Simulation summary

Hf2TlC MAX phase, (10-10) slab, 11.5 Å thick film
functional: DFT-r2SCAN
workfunction: 3.6 eV

BaPb2C2O6F2 [R-3m], sheet, 2 layers
functional: r2SCAN+rVV10
E_vac − E_CBM: 1.0 eV

Mo2SeTe3 [P2/m], sheet, 1 layer
functional: r2SCAN+rVV10
average distance from each atom to its closest neighbor: 2.625 angstrom
height difference Δz between the highest and lowest atoms: 3.668 angstrom
lattice parameter a: 3.478 angstrom
b: 6.020 angstrom

Ti4RhBi2 [C2/c, no. 15], neutral titanium vacancy defect (Vac_Ti), supercell size: 28 atoms, reference: pure elements
functional: PET-OMAD-S (machine-learned potential)
formation energy E_f: 1.6 eV

Sn2HfF8, neutral tin vacancy defect (Vac_Sn) in a sheet, 33-atom simulation cell
functional: DFT-HSE06
remark: doubtful
E_vac − E_CBM: 2.5 eV

Ca2LaCu [P4mm]
functional: BEEF-vdW
electronic DOS in a window of about ±0.4 eV centered on the Fermi energy: 1.194 states/eV per atom

WMo3C2 [P2, no. 3], neutral molybdenum vacancy defect (Vac_Mo) (site 1 of 3), supercell size: 24 atoms, reference: pure elements
functional: DFT-HSE06
remark: doubtful: it includes the strain energy of another functional's geometry
formation energy E_f: 2.7 eV

Co3Se4 [I41/amd], P substituting for Se, 1 in 16
functional: MACE-MPA-0 (machine-learned potential)
substitutional energy: 0.0 eV

BeTlBr3 [C2/m, no. 12], (001) slab, 10.8 Å thick film
functional: DFT-HSE06
surface energy σ: 0.0 J/m^2

Pt4S2Se3Te3 [P1, no. 1], neutral interstitial sulfur (S_i), 24-atom simulation cell
functional: r2SCAN+D3(BJ)
electronic DOS in a window of about ±0.4 eV centered on the Fermi energy: 0.263 states/eV per atom

cotunnite HfO2 [Pnma], Ru substituting for Hf, 1 in 8
functional: HISS
calculated widest gap in the density of states around EF: 3.399 eV
calculated E_LUMO − E_HOMO: 3.399 eV
cell spin magnetic moment: 2 Bohr magnetons
measured: undoped HfO2 (amorphous): band gap 5.7 eV (electron energy loss spectroscopy)

CdSe [P42/mnm], (001) surface, 8.6 Å film
functional: DFT (LDA)
remark: doubtful: it includes the strain energy of another functional's geometry
surface energy σ: 0.5 J/m^2

LuRe2 [P63/mmc], (10-10) surface, 13.8 Å film
functional: DFT-r2SCAN
calculated bandgap: 0.0 eV

stishovite (silicon(IV) oxide) [P42/mnm, no. 136], (100) slab, 8.4 Å thick film
functional: DFT-r2SCAN
E_vac − E_CBM: 3.5 eV
measured: SiO2 (phase not stated): electron affinity 0.9 eV

Co2Ni2GeSi3 [Fmm2, no. 42], (110) slab, 11.0 Å thick film
functional: DFT-r2SCAN
remark: doubtful
spin polarization P close to the Fermi level: -24.31 %

CaS2O6, scandium substituting for calcium (Sc_Ca) in a sheet, 1 in every 4 substituted
functional: HISS
calculated widest gap in the density of states around EF: 5.361 eV
calculated E_LUMO − E_HOMO: 2.809 eV
cell spin magnetic moment: 1 Bohr magnetons
highest spin magnetic moment among all atomic sites: 0.731 Bohr magnetons

Ge3Si7 [I-4m2, no. 119], carbon substituting for germanium (C_Ge) (next to 4 Ge), 1 in every 9 substituted
functional: DFT-r2SCAN
lattice parameter a: 3.845 angstrom
lattice constant c: 27.14 angstrom
⟨d⟩ from the doped site to its 4 NNs: 2.071 angstrom
lattice volume change on a per-atom basis: -3.925 %

caesium chromium triiodide (CsCrI3) [Pbcn, no. 60]
functional: PBEsol+DMFT
maximum dynamically screened moment of a d shell in the paramagnetic state: 4.000 Bohr magnetons
max. d-shell μ_inst: 4.072 Bohr magnetons

RhPt, film with its surfaces parallel to the (10-11) planes, roughly 9 Å in thickness, a {533} face of the cubic parent, outermost platinum substituted with nickel
functional: DFT-PBEsol
magnetic moment: 0.2 Bohr magnetons per atom

KGdTe2 [R-3m]
functional: DFT-PBEsol
lattice parameter a: 4.462 angstrom
lattice constant c: 24.27 angstrom
measured: a = 4.497, c = 24.433 Å (diffraction)

Ti6RuAlC4 [P-6m2], Sn substituting for Al, 1 in 4
functional: r2SCAN+D3(BJ)-ATM
substitutional energy: -0.4 eV

Ni6In2SnSb [P-6m2, no. 187], neutral antisite antimony on the indium sublattice (Sb_In), 30-atom simulation cell
functional: DFT-r2SCAN
electronic DOS in a window of about ±0.4 eV centered on the Fermi energy: 0.562 states/eV per atom

Y8ZnAs3Te4 [R-3m, no. 166], aluminum substituting for arsenic (Al_As), 1 in every 6 substituted
functional: r2SCAN+rVV10
electronic DOS in a window of about ±0.4 eV centered on the Fermi energy: 0.415 states/eV per atom

TaNbP2 [Pc, no. 7]
functional: DFT-r2SCAN
lattice parameter a: 4.711 angstrom
b: 9.421 angstrom
lattice constant c: 6.181 angstrom

PtPdNi2 [R-3m, no. 166], (11-20) slab, 8.0 Å thick film
functional: DFT-r2SCAN
electronic DOS in a window of about ±0.2 eV centered on the Fermi energy: 0.715 states/eV per atom
spin polarization P close to the Fermi level: -54.54 %
highest spin magnetic moment among all atomic sites: 1.184 Bohr magnetons

Ta2Nb2Mn [I4/mmm, no. 139]
functional: PET-OMat-S (machine-learned potential)
bulk modulus B: 198 GPa

Li2CdGeSe3Te [Cm, no. 8]
functional: HSEsol
calculated bandgap: 1.9 eV

Pd8SbSe2 [C2/m, no. 12]
functional: DFT-HSE06
electronic DOS in a window of about ±0.4 eV centered on the Fermi energy: 0.376 states/eV per atom

ZrSn4S10 [C2/m, no. 12], nanosheet, 2L
functional: HISS
E_vac − E_VBM: 7.7 eV

Ho2CP2O2 [C2/m, no. 12]
functional: DFT-r2SCAN
electronic DOS in a window of about ±0.4 eV centered on the Fermi energy: 0.872 states/eV per atom
spin polarization P close to the Fermi level: -94.62 %
highest spin magnetic moment among all atomic sites: 3.868 Bohr magnetons

AcLaS4, film with its surfaces parallel to the (010) planes, thickness t ≈ 8 Å (ordered-cell indices), Y substitution at the outermost Ac sites
functional: DFT-PBEsol
E_vac − E_VBM: 4.6 eV

V11Ir [C2/m, no. 12]
functional: DFT-PBEsol
remark: doubtful: it relaxed to a cell whose proportions differ from the given one's by over 8%
electronic DOS in a window of about ±0.4 eV centered on the Fermi energy: 1.233 states/eV per atom